Computed values

Formula, Space group, System, Method, Remark, Computed band gap [eV], experimental value
Be4TeO7, F-43m, -, HSE06, -, 2.91, -
ordered Ge0.5Si0.5O2, Cmmm, uniaxially strained by +3% along [010], r2SCAN, -, 3.17, -
HfSi3O8, R3m, -, HSE06@PBE, -, 6.17, -
ordered MoS0.5Se1.5, P2/m, sheared by +1.5% between the [010] and [001] axes, HSE06@PBE, -, 1.24, -
BaSe2, I4/mmm, -, PBE0@PBE, -, 2.60, -
KBa4Bi3O, I4/mcm, cell parameters taken from KBa4Sb3O, HSEsol, -, 1.34, -
ordered LiCl0.5Br0.5, P3m1, "+2% equibiaxial strain in (0001), other strain components zero", GW (G₀W₀@PBEsol), -, 7.69, -
ScTlS2, P6_3/mmc, +1.2% (10-10) biaxial strain, HSE06, -, 1.44, unstrained ScTlS2 (P63/mmc): band gap 1.51 eV (optical)
SnGeS2, Pmn21, -, GW (G₀W₀@PBE), -, 1.03, -
ordered Rb0.5Li0.5Te0.25Se0.75, P3m1, 0.5 GPa, GW (G₀W₀@PBEsol), -, 1.68, -
DyTlSeTe, R3m, -, PBE, -, 0.00, -
fluorite-type SrBr2, -, -, HSE06@PBE, -, 5.36, -
In2AlP2Sb, Imm2, -, GW (G₀W₀@PBEsol), -, 0.87, -
wurtzite BeSe, -, -, revTPSS, -, 3.33, BeSe (F-43m): band gap 4.0 eV
ordered Mg0.5Cd0.5SnO3, R3, -0.75% (11-20) biaxial strain, PBEsol, -, 1.47, -
ordered GaSe0.5S0.5, R3m, -, HSE06@PBE, -, 1.88, -
BiBO3, Pnma, 3 GPa, PBE+U, -, 3.33, -
ordered Sn0.1Si0.9, I-4, -, HSE06@PBE, -, 1.15, -
ordered Cd0.5Zn0.5S, R3m, -, WC, -, 1.23, -
Au3Cu2Ag3, P-4m2, -, revPBE+D3(BJ), -, 0.00, -
L21 Cu2CoSn, -, -, rSCAN, not the ground state, 0.00, -
BiSbTe3, -, "2D slab, isotropic in-plane strain of +3%", HSE06@PBE, -, 0.92, -
LaSb5O12, R-3m, +0.5% (0001) biaxial strain, LDA, -, 2.97, -
B2 PtAl, Pm-3m, -, r2SCAN, -, 0.00, "PtAl (P213): band gap 0 eV (a metal, no gap)"
hexagonal La2O3, -, -, LDA (VWN), -, 3.73, band gap 5.5 eV (optical edge)
WPt3, I4/mmm, -1.5% (001) biaxial strain, PBE, -, 0.00, -
ordered InAl0.5Ga0.5O3, R3, -2% (0001) biaxial strain, PBEsol, -, 2.30, -
Mg5ZnO6, P31m, +3% (10-10) biaxial strain, r2SCAN, -, 3.46, -
ordered GaTe0.5Se0.5, P-6m2, 4 GPa, PBE0@PBE, "doubtful: the step to a band edge, which was taken from another method's bands, may not hold here", 1.37, "GaTe0.5Se0.5 (alloy, monoclinic, C2/m): band gap 1.8 eV (nanostructure, photoluminescence)"
ScLiF4, R-3m, -, PBE, -, 5.89, -
CuZn2GaS4, I-42m, -1.5% uniaxial strain along [001], r2SCANh, -, 2.55, -
hexagonal Ge2Sb2Te5, P-3m1, -, LDA, -, 0.29, optical gap 0.5 eV (hexagonal)